compound & symmetry & case & method & remark & result & lab value \\
\hline
ZrCl4 & P2/c & -1.5% uniaxial strain along [010] & PBE0@PBE & - & theoretical bandgap energy 5.9 eV & - \\
BaSrZr2O6 & Fm-3m & - & DFT (PBEsol) & - & compression modulus 164 GPa & - \\
CuCoNb & Imma & ε_biax = -1.6% in the (001) plane & DFT-LDA & - & DOS within ~0.2 eV of EF 1.267 states/eV per atom; max. atomic spin moment ms 0.000 Bohr magnetons & - \\
CuCe2S4 & I4/mmm & with the lattice vectors of Gd2CuS4 & DFT (PBEsol) & - & DOS within ~0.2 eV of EF 1.790 states/eV per atom; spin polarisation near the Fermi level 93.89 %; max. atomic spin moment ms 0.756 Bohr magnetons & - \\
RuAl3Sc4 & Im-3m & - & PET-OMat-S (machine-learned potential) & - & arithmetic mean of the Voigt and Reuss shear moduli 58.13 GPa; Young's modulus (Voigt–Reuss–Hill average) 144.4 GPa; single-crystal elastic constant C11 128.5 GPa; single-crystal elastic constant C12 75.48 GPa; single-crystal elastic constant C44 97.66 GPa; isotropic Poisson ratio (VRH) 0.242 & - \\
TiZrSn2O6 & P4/mmm & - & DFT (PBEsol) & - & theoretical bandgap energy 1.5 eV & - \\
Co3Ni3Cd2C2 & P4mm & - & DFT (PBE) & - & DOS within ~0.2 eV of EF 0.778 states/eV per atom; spin polarisation near the Fermi level 12.04 %; max. atomic spin moment ms 0.380 Bohr magnetons & - \\
Cd2AsCl & R3m & ε_biax = +2.4% in the (0001) plane & PET-OMAD-S (machine-learned potential) & - & cell volume per atom 30 Å³/atom & - \\
Bi4SbO4I & C2/m & - & r2SCAN meta-GGA & - & mean bond length between the Sb site and its 4 nearest neighbours 3.178 Å & - \\
MoTaN2 & P-6m2 & with the lattice vectors of TaNbN2 & DFT (PBE) & - & nearest-neighbor distance averaged over all atoms 2.235 Å; mean bond length between the Mo site and its 6 nearest neighbours 2.238 Å & - \\
Bi2InSbS6 & - & sheet & DFT (PBEsol) & doubtful & E_vac − E_CBM 4.9 eV & - \\
Ti2AgNaRb2O6 & C2 & +2.25% shear, axes [001] and [010] & r2SCAN meta-GGA & - & nearest-neighbor distance averaged over all atoms 2.088 Å; smallest first-neighbour distance of oxygen 1.758 Å; longest O bond length in the first coordination shell 1.998 Å & - \\
SnRh2Mg & Fm-3m & - & DFT (PBE) & - & DOS within ~0.2 eV of EF 0.460 states/eV per atom; Fermi-surface average of vF 4.034 10⁵ m/s & - \\
Cu2Te & Cmcm & - & DFT (PBE) & - & formation energy from the elements 0.1 eV per atom & Cu2Te (phase not stated): formation enthalpy -41.8 kJ/mol (298.15 K) \\
CsCl-type AlRu & - & ε_biax = -1.2% in the (001) plane & DFT (PBEsol) & - & DOS within ~0.2 eV of EF 0.755 states/eV per atom; Fermi-surface average of vF 5.770 10⁵ m/s; E_strained − E_unstrained 4.395 meV per atom; average of the two in-plane principal stresses (tension taken as positive) -4.369 GPa & - \\
2H-CuScO2 & P6_3/mmc & ε_biax = +1.6% in the (0001) plane & DFT (PBE) & - & static dielectric constant 15 & - \\
WMo3Se3Te5 & P3m1 & +2.25% shear strain between [1-100] and [0001] & rev-vdW-DF2 & - & direction-averaged hole mass mh (harmonic mean) 2.606 m_e; E_strained − E_unstrained 0.694 meV per atom; τ 0.417 GPa & - \\
FeMnSr2O6 & P4/mmm & +0.75% shear, axes [110] and [001] & SevenNet-l3i5 (machine-learned potential) & - & E_strained − E_unstrained 0.159 meV per atom; τ 0.576 GPa & - \\
ZrCdO2Br2 & P4mm & with the lattice vectors of PbZrO2Br2 & PBE+D3(BJ) & - & electron effective mass m* 0.45 m_e & - \\
Na2O & Pnma & +3% uniaxial strain along [100], other dimensions held & DFT (PBE) & - & E_strained − E_unstrained 3.268 meV per atom; axial stress under uniaxial loading (tensile positive) 2.493 GPa & - \\
GaAlBi2 & P3m1 & - & DFT (PBEsol) & - & compression modulus 43 GPa & - \\
As2AlB3N6 & P3m1 & at 4 GPa & r2SCAN+D3(BJ) & - & cell volume per atom 10 Å³/atom & - \\
Mo2W2S7Se & P3m1 & - & GFN1-xTB (tight binding) & doubtful: it relaxed to a cell whose proportions differ from the given one's by over 8% & single-crystal elastic constant C13 12.33 GPa; single-crystal elastic constant C33 86.86 GPa; single-crystal elastic constant C44 9.90 GPa; isotropic Poisson ratio (VRH) 0.272 & - \\
demicheleite-(Br) (BiSBr) & Pnma & +1.2% uniaxial strain along [010] & HSE06@PBE & - & theoretical bandgap energy 2.6 eV & unstrained BiSBr (Pnma): band gap 1.95 eV (experimental value quoted from Springer Materials) \\
ZnMn2CdSe4 & Pm & - & DFT (PBE) & - & smallest first-neighbour distance of selenium 2.472 Å; longest Se bond length in the first coordination shell 2.654 Å & - \\
SnMnCu2 & Ama2 & uniaxial [100] strain of +1.5% & DFT (PBEsol) & not the ground state & longest Cu bond length in the first coordination shell 2.914 Å; average transverse strain -0.351 % & - \\
SnTi2SrS6 & P4/mmm & at 2 GPa & DFT (PBEsol) & - & change in cell volume -2.243 % & - \\
Cr2RbKO3 & R-3m & at 3 GPa & r2SCAN meta-GGA & - & magnetization M 1.1 μ_B/atom & - \\
ZnPtLa2Ge2 & P-6m2 & - & PET-OMAD-S (machine-learned potential) & - & lowest optical-branch frequency at the BZ center (negative for an imaginary mode) 44.45 cm⁻¹ & - \\
WSeTe & - & nanosheet & DFT (PBEsol) & doubtful & E_vac − E_CBM 3.2 eV & - \\
TiAl2PbO6 & R32 & at 6 GPa & HSE06 hybrid DFT & - & theoretical minimum direct band gap 2.005 eV & - \\
Al2Sc2YN5 & R3m & ε_biax = +0.75% in the (10-10) plane & DFT (PBE) & doubtful: the gap is so narrow that the bands may be inverted & direction-averaged hole mass mh (harmonic mean) 0.405 m_e & - \\